Simulation summary

We ran DFT (PBEsol) on Pr2O3 (P-3m1) and found that its volume is 14.5 Å³ per atom. Measurements on Pr2O3 (P321) find a volume of 15.40 Å³/atom (diffraction).